BaAg2GeSSe3 (P1), -1% uniaxial strain along [100] by CAM-B3LYP => computed band gap 3.75 eV
Ba3Y4O9 (R-3), constrained to the Ba3In4O9 lattice by evGW0@r²SCAN => computed band gap 5.41 eV [expt.: unstrained Ba3Y4O9 (R3): band gap = 5.59 eV (powder, diffuse reflectance)]